Compound & Symmetry & System & Method & Result & experiment \\
\hline
Janus SnSSe & P3m1 & - & AM05 & computed minimum direct energy gap 1.194 eV & - \\
WMoN2 & P-3m1 & +3.6% biaxial strain in the (0001) plane, other dimensions held & GGA-PBE & computed VBM–CBM gap 0.0 eV & - \\
Fe$_{4}$S$_{2}$TeSe & P$\bar{6}$m2 & - & GGA-PBE & DOS near E$_{F}$ (about ±0.2 eV) 0.959 states/eV per atom & - \\
hexagonal disilver oxide & - & +1% strain applied along the [11$\bar{2}$0] axis & PBE+D4 & computed VBM–CBM gap 0.0 eV & unstrained Ag2O (Pn-3m): band gap = 1.2 eV (300 K) \\
Zn2SSe & P3m1 & at 1 GPa & GGA-PBEsol & change in cell volume -1.344 % & - \\
L10 MnIr & - & biaxially strained by -2.4% in the (110) plane & GGA-PBE & a-axis length 2.701 angstrom; lattice parameter c 3.524 angstrom; ρ$_{calc}$ 15.97 g cm⁻³; mean nearest-neighbour distance 2.569 angstrom; smallest first-neighbour distance of manganese 2.569 angstrom; maximum distance from Mn to its first-shell neighbors 2.701 angstrom & unstrained MnIr (P4/mmm): a = 2.726, c = 3.643 Å (diffraction) \\
Al$_{5}$V$_{2}$ & P4/mbm & +1% (001) biaxial strain, out-of-plane dimension fixed & LAK & DOS near E$_{F}$ (about ±0.4 eV) 0.520 states/eV per atom & - \\
Zr$_{3}$Cr$_{3}$Si$_{5}$Sn & Immm & - & GGA-PBE & computed E$_{CBM}$ − E$_{VBM}$ over the mesh k-points only (may exceed the true E$_{g}$, taken as 0 if below 0.1 eV) 0.00 eV & - \\
Be$_{2}$KBO$_{3}$F$_{2}$ & R$\bar{3}$c & +2.4% strain applied along the [0001] axis & PET-OMat-S (machine-learned potential) & atomic volume 13 Å³/atom & unstrained Be2KBO3F2 (R-3c): volume = 11.75 Å³/atom (291 K, diffraction) \\
Pt$_{2}$Li & Fd$\bar{3}$m & - & PET-OMAD-S (machine-learned potential) & lowest Γ-point phonon frequency excluding acoustic modes (imaginary reported as negative) 37.36 1/cm & - \\
tin(IV) oxide (SnO$_{2}$) & P6$_{2}$22 & - & MACE-MPA-0 (machine-learned potential) & E − E$_{rutile}$ 388.3 meV/atom & - \\
NaGaO2 & Pna21 & - & GGA-PBEsol & B$_{0}$ 78 GPa & - \\